Simulation summary

At the PBE+U level, fluorite terbium dioxide (4f electrons not frozen in the core) shows an average volume per atom of 13.1 Å^3/atom. Experimentally, TbO2 (Fm-3m) has a volume of 11.85 Å³/atom (diffraction).
At the r²SCANh level, LiSn2As2 [#166] shows a cell length a of 3.974 Å and a cell length c of 26.144 Å.
At the vdW-DF2 level, Pb3Bi(PO4)3 [#9] shows an average volume per atom of 16.1 Å^3/atom.
At the r²SCANh level, ThOTe [P4/nmm] (remark: it relaxed far from the starting structure) shows a cell length a of 4.035 Å and a cell length c of 8.974 Å. Experiment gives it a = 4.11, c = 7.52 Å.
At the B3LYP level, apatite calcium fluoride phosphate shows an elastic stiffness c33 of 175 GPa, an elastic stiffness c44 of 31.1 GPa and an elastic stiffness c66 of 47.1 GPa. In experiments on Ca5(PO4)3F (P63/m), the C33 is 177 GPa (fluorapatite, 298 K), the C44 is 44.3 GPa (apatite) and the C66 is 49.5 GPa (fluorapatite, sonic velocity).
According to DFT (PBE), wurtzite aluminum nitride [#186] has a highest zone-centre mode frequency (LO/TO splitting included) of 882 cm-1. As measured, AlN (P63mc) has a zone-centre LO phonon of 112.8 meV (wurtzite).
According to SCAN, antifluorite magnesium silicide (remark: without LO-TO splitting) has a highest phonon wavenumber at q = 0 (without LO–TO splitting) of 289 cm-1. As measured, it has a highest zone-centre phonon of 266.9 cm⁻¹ (300 K, infrared-active TO mode).
At the MS2 level, RuGa2 [#70] shows a cell length a of 4.718 Å, a b-axis lattice constant of 8.144 Å and a cell length c of 8.664 Å. Experimentally, it has a = 8.19, c = 8.712 Å (orthorhombic TiSi2 type, ceramic, powder XRD, on the paper's own axes).
At the DFT (PBEsol) level, NiWO4 [P2/c] shows a m_spin(Ni) of 1.44 μ_B. When it is measured, the ordered moment is 2.25 μB (single crystal, for Ni, single-crystal neutron diffraction).
According to B3LYP, gamma′-trinickel aluminide has an average volume per atom of 11.4 Å^3/atom.
At the rVV10 level, Cr3Si-type V3Ge shows a formation enthalpy of -0.27 eV per atom. Experimentally, it has a formation enthalpy of -141.2 kJ/mol (cubic, 298 K).
According to r²SCANh, anti-CdCl2-type diyttrium carbide has a computed energy gap of 0.00 eV. In experiments on Y2C (R-3m), the band gap is 0 eV (metallic, no gap).